Formula & Space group & System & experiment & Functional & Result \\
\hline
Ru15IrSi16 & Fm-3m & - & - & DFT (r2SCAN) & bulk elastic modulus 281 GPa \\
Ni3(PO4)2 & Cmce & - & Ni3(PO4)2 (P21/c): band gap 4.74 eV (powder, diffuse reflectance) & hybrid DFT (HSE06) & computed smallest valence-to-conduction band separation at the same k-point 5.07 eV; D_calc 4.83 g/cc; decomposition energy (negative if stable) 41 meV atom⁻¹ \\
CsV9Sn7Sb4 & P6/mmm & - & - & r2SCAN+rVV10 & net spin moment 0.05 μB/atom \\
KIr4Sb12 & Im-3 & - & - & r2SCAN+rVV10 & net spin moment 0.00 μB/atom \\
EuW18S35 & P3m1 & - & - & r2SCAN+rVV10 & computed energy gap 0.25 eV \\
Tm2GeO5 & Pnma & (210) surface & - & DFT (r2SCAN) & OH adsorption energy (r2SCAN) 1.25 eV \\
ordered In0.5Al0.5P (010) & Pna2_1 & - & - & r2SCAN+rVV10 & surface formation energy 0.92 J/m² \\
Cd9Te7Se2 & F222 & - & - & r2SCAN+rVV10 & modulus of rigidity (G) 14 GPa; Young's modulus 37 GPa \\
Y4Ta12O35Se & Cm & - & - & r2SCANh & atomic volume 12.5 Å³ per atom \\
Bi12SnO20 & I23 & - & - & DFT (r2SCAN) & D_calc 9.06 g/cc; decomposition energy (negative if stable) 16 meV atom⁻¹; E_coh 3.98 eV/atom \\
Nb11W2InSe2 & P4/mmm & - & - & DFT (r2SCAN) & D_calc 9.15 g/cc; E_coh 6.09 eV/atom; total DOS at the Fermi energy 0.82 per eV per atom \\
Mg4W3Mo2N10H2 & P6_3/mmc & - & - & r2SCAN+rVV10 & ΔHf -1.00 eV/atom \\
LaPaTi2N4 & Pmmn & - & - & DFT (r2SCAN) & D_calc 8.19 g/cc; decomposition energy (negative if stable) 152 meV atom⁻¹; E_coh 6.55 eV/atom; total DOS at the Fermi energy 0.29 per eV per atom \\
SiS2 (001) & P4_2/nmc & - & - & DFT-PBEsol & surface formation energy 0.02 J/m² \\
B5C6N5 & P-6m2 & - & - & r2SCAN+rVV10 & modulus of rigidity (G) 109 GPa; Young's modulus 264 GPa \\
Ba2Ca(BO3)2 & C2/m & - & - & PBE0 & ΔHf -2.97 eV/atom \\
CdP2O6N2H6 (11-20) & P3 & - & - & r2SCAN+D4 & surface formation energy 0.68 J/m² \\
WTeSe & P-6m2 & - & - & G0W0 with spin-orbit coupling & computed energy gap 0.62 eV \\
RbLa15Ge6Te12 & P-31m & - & - & DFT (r2SCAN) & modulus of rigidity (G) 12 GPa; Young's modulus 31 GPa \\
WSe (10-10) & P6_3/m & slab: large & - & DFT (r2SCAN) & COOH adsorption energy (r2SCAN) 0.15 eV; HCOO adsorption energy (r2SCAN) -0.14 eV; ΔEad(COOH) − ΔEad(HCOO) from DFT with r²SCAN 0.29 eV \\
Ca2TiSnO6 & P21/c & - & - & DFT (r2SCAN) & modulus of rigidity (G) 101 GPa; Young's modulus 254 GPa \\
MgZrNi3ZnSb3 & Cm & compare: mixture & - & PBEsol against the same mixture relaxed again & E(compound) − E(competing-phase mixture) in PBEsol 36 meV atom⁻¹ \\
InP2O2N3 (010) & Cm & - & - & DFT (r2SCAN) & surface formation energy 1.95 J/m² \\
Ba5SrPb2Ti3SnO18 & P1 & - & - & DFT (r2SCAN) & computed smallest valence-to-conduction band separation at the same k-point 1.39 eV \\